Computed values

* inverse spinel nickel manganite (#74), start: HSE06: spin-polarised G0W0@HSE06 HSE06+G0W0 offset of the lowest empty d level above the conduction band minimum 0.00 eV
* tetragonal Ba<sub>2</sub>CaHgO<sub>4</sub> (#123): HSE06 calculated electronic band gap 1.94 eV
* β-ditantalum nitride: r2SCAN volume per atom 13.3 A^3/atom
* tetragonal Ta<sub>3</sub>Be<sub>2</sub> (#127): r2SCAN volume per atom 14.1 A^3/atom
* monoclinic NaBi<sub>2</sub>FeS<sub>5</sub> (#10): r2SCAN volume per atom 24.7 A^3/atom
* orthorhombic Th<sub>3</sub>SiC (#63): r2SCAN total magnetic moment per atom 0.00 μ_B/atom
* half-Heusler YNiBi: r2SCAN+rVV10 formation energy per atom -0.77 eV/atom
* rhombohedral Na<sub>2</sub>Nb<sub>3</sub>B<sub>12</sub> (#166): PBE mass per unit volume 4.46 g/cm³, E<sub>coh</sub> 6.10 eV/atom, density of states at the Fermi level 0.19 per eV per atom
* monoclinic sodium zinc orthosilicate (#7): r2SCAN total magnetic moment per atom 0.00 μ_B/atom
* tetragonal CoNiPd<sub>2</sub> (#139): r2SCAN volume per atom 13.0 A^3/atom
* Al(OH)3 (R3c), no spin: r2SCAN+rVV10 volume per atom 6.8 A^3/atom [experiment: Al(OH)3 (P21/c): volume = 7.39 Å³/atom (diffraction)]
* Th6Ni5Bi8 (I-4): r2SCAN calculated electronic band gap 0.56 eV